Experimentally, CdGa2S4 (I-4) has a band gap of 3.44 eV. Within HSE, cadmium thiogallate (CdGa2S4) is found to have a theoretical bandgap energy of 3.30 eV.
β-lithium stannate was studied in HSE, where its theoretical bandgap energy equals 5.09 eV.
Pb2(SO3)(SO4) (space group No. 6) was studied in G0W0 with spin-orbit coupling, where its theoretical bandgap energy equals 5.38 eV.
ScAl(BO3)2 (space group R-3) was studied in GW (G₀W₀@r²SCAN), where its theoretical bandgap energy equals 7.96 eV.
sodium thioarsenate (space group No. 161) was studied in r²SCAN, where its theoretical bandgap energy equals 1.93 eV.
cubic double perovskite lead magnesium tungstate was studied in r²SCAN+rVV10, where its theoretical bandgap energy equals 2.76 eV.
CuInSiTe4 (space group No. 82) was studied in HSE, where its theoretical bandgap energy equals 1.75 eV.
SrS3 (space group P-421m) was studied in HSE, where its theoretical bandgap energy equals 2.57 eV.
Within DD-r²SCANH with spin-orbit coupling, LiSnP3O9 (space group P-1) is found to have a theoretical bandgap energy of 6.93 eV.
Within r²SCAN, NdRh2In7 (space group P4/mmm) (remark: 4f levels left out) is found to have a theoretical bandgap energy of 0.00 eV.
Within HSE, O3-sodium cobalt oxide (space group No. 166) is found to have a theoretical bandgap energy of 4.10 eV.
Experimentally, YNbO4 (C2/c) has a band gap of 4.56 eV (monoclinic fergusonite, powder, 300 K, diffuse reflectance). monoclinic yttrium niobate was studied in r²SCAN, where its theoretical bandgap energy equals 4.14 eV.
Within r²SCAN, CeNiGe (space group No. 194) (NM calculation) is found to have a theoretical bandgap energy of 0.07 eV.
CaPb2O2Br2 (space group No. 12) was studied in an optimally tuned hybrid with spin-orbit coupling, where its theoretical bandgap energy equals 3.63 eV.
Na3InCl6 (space group No. 163) was studied in HSE, where its theoretical bandgap energy equals 5.38 eV.
Measurements on BiCdO2I (alloy, I4/mmm) find a band gap of 2.52 eV (nanostructure, optical absorption edge). Within HSE06+D3, BiCdO2I (space group No. 38) is found to have a theoretical bandgap energy of 2.70 eV.